We ran r²SCAN+rVV10 shifted to the HSE06 gap on SrGeTe₃ in P2₁/c and found that its n_c(589 nm) is 3.04, its RI at 589 nm (along b) is 3.08 and its RI (589 nm, ⊥ bc plane) is 3.18. When In₃PTe₃ in Pmn2₁ is calculated with r²SCAN+rVV10 shifted to the HSE06 gap, the n_a(589 nm) is 3.52, the RI at 589 nm (along b) is 3.58 and the n_c(589 nm) is 3.85. We ran r²SCAN shifted to the HSE06 gap on NaLiTiS₃ in P2₁/m and found that its n (λ = 589 nm, E at 23° to a) is 2.85, its refractive index at 23° from [001] at a wavelength of 589 nm is 3.11 and its RI at 589 nm (along b) is 4.25. We ran r²SCAN shifted to the HSE06 gap on Li2YBiS4 in P2/m and found that its n(589 nm) nearly ⊥ bc is 2.77, its RI at 589 nm (along b) is 2.93 and its refractive index at 10° from [001] at a wavelength of 589 nm is 2.93. When BaCo₂F₆ in P3̄1m is calculated with r²SCAN+U shifted to the HSE06 gap, the ordinary refractive index at 589 nm is 1.50 and the n_c(589 nm) is 1.49. When Sb₄O₂S₃ in P1̄ is calculated with r²SCAN+rVV10 shifted to the HSE06 gap, the 589 nm refractive index along an indicatrix axis inclined at 27° to b is 3.05, the n (λ = 589 nm, E at 29° to a) is 3.36 and the refractive index at 36° from [001] at a wavelength of 589 nm is 3.96. When Ag₅BiSe₄ in C2/m is calculated with r²SCAN shifted to the HSE06 gap, the RI at 589 nm (along b) is 4.03, the refractive index at 41° from [001] at a wavelength of 589 nm is 4.29 and the n (λ = 589 nm, E at 27° to a) is 4.63. When Mg₈V₅O₁₆ in P1 is calculated with r²SCAN+U shifted to the HSE06 gap, the n (λ = 589 nm, E at 15° to a) is 1.98, the refractive index at 53° from [001] at a wavelength of 589 nm is 2.02 and the refractive index at 40° from [001] at a wavelength of 589 nm is 2.75. We ran r²SCAN+rVV10 shifted to the HSE06 gap on C₄H₆CdO₆ in P1̄ and found that its n (λ = 589 nm, E at 24° to a) is 1.51, its refractive index at 23° from [001] at a wavelength of 589 nm is 1.72 and its principal refractive index at 589 nm approximately along b* is 1.85. When PbSe in P6₃mc is calculated with r²SCAN+rVV10 shifted to the HSE06 gap, the ordinary refractive index at 589 nm is 4.66 and the n_c(589 nm) is 5.24. In the lab, PbSe (Fm-3m) shows a refractive index of 4.69 (extrapolated to infinite wavelength). In the lab, PbSe (NaCl-type, Fm-3m) shows a refractive index of 4.54 (at 6000 nm). When MgSnP2 in I-42d is calculated with r²SCAN shifted to the HSE06 gap, the ordinary refractive index at 589 nm is 3.24 and the n_c(589 nm) is 3.36. We ran r²SCAN+rVV10 shifted to the HSE06 gap on C₁₂H₉Cl₅FeN₃P₃ in P2₁/m and found that its RI at 589 nm (along b) is 1.72, its refractive index at 51° from [001] at a wavelength of 589 nm is 1.84 and its n (λ = 589 nm, E at 35° to a) is 1.92. When AsS₂ in P2₁ is calculated with r²SCAN+rVV10 shifted to the HSE06 gap, the RI (589 nm, ⊥ bc plane) is 3.07, the RI at 589 nm (along b) is 3.11 and the n_c(589 nm) is 3.18. When Na₂SeO₄ in Cmcm is calculated with r²SCAN shifted to the HSE06 gap, the n_a(589 nm) is 1.61, the RI at 589 nm (along b) is 1.62 and the n_c(589 nm) is 1.61. Experiment gives Na2SeO4 (Fddd) a refractive index of 1.506 (powder, at 589 nm, least principal value, grain immersion) and a refractive index of 1.534 (powder, at 589 nm, greatest principal value, grain immersion). When C₁₃H₁₃BrO₄S in P1̄ is calculated with r²SCAN+rVV10 shifted to the HSE06 gap, the 589 nm refractive index along an indicatrix axis inclined at 50° to b is 1.61, the refractive index at 31° from [001] at a wavelength of 589 nm is 1.80 and the n (λ = 589 nm, E at 24° to a) is 1.94. When wolframite-type GaNbO₄ is calculated with r²SCAN shifted to the HSE06 gap, the RI at 589 nm (along b) is 2.16, the n (λ = 589 nm, E at 19° to a) is 2.25 and the refractive index at 18° from [001] at a wavelength of 589 nm is 2.30. When BaSr₂Po₃ in P3̄m1 is calculated with r²SCAN shifted to the HSE06 gap with spin–orbit coupling, the ordinary refractive index at 589 nm is 3.17 and the n_c(589 nm) is 3.20. When BaAu2Te2S6 in P-1 is calculated with r²SCAN+rVV10 shifted to the HSE06 gap, the 589 nm refractive index along an indicatrix axis inclined at 31° to b is 2.65, the refractive index at 61° from [001] at a wavelength of 589 nm is 2.95 and the n (λ = 589 nm, E at 26° to a) is 3.18. We ran r²SCAN+U shifted to the HSE06 gap on RbCoSbF₆ in P3 and found that its ordinary refractive index at 589 nm is 1.60 and its n_c(589 nm) is 1.53. We ran r²SCAN+rVV10 shifted to the HSE06 gap on ZnInF₃ in Cmcm and found that its n_a(589 nm) is 0.14, its RI at 589 nm (along b) is 1.88 and its n_c(589 nm) is 1.89. When WMo₃Se₄S₄ in P6̄m2 is calculated with r²SCAN shifted to the HSE06 gap with spin–orbit coupling, the ordinary refractive index at 589 nm is 4.86 and the n_c(589 nm) is 3.37. We ran r²SCAN shifted to the HSE06 gap on Tc₂O₂F₃ in C2/c and found that its refractive index at 34° from [001] at a wavelength of 589 nm is 2.76, its RI at 589 nm (along b) is 3.48 and its n (λ = 589 nm, E at 16° to a) is 3.25. We ran r²SCAN+rVV10 shifted to the HSE06 gap on Hf₂TiS₆ in C2/m and found that its n (λ = 589 nm, E at 21° to a) is 3.30, its RI at 589 nm (along b) is 3.88 and its refractive index at 36° from [001] at a wavelength of 589 nm is 4.11. When Ba₂Ca₃Bi₄ in P2₁/c is calculated with r²SCAN shifted to the HSE06 gap with spin–orbit coupling, the n (λ = 589 nm, E at 29° to a) is 2.74, the RI at 589 nm (along b) is 3.45 and the refractive index at 47° from [001] at a wavelength of 589 nm is 3.43.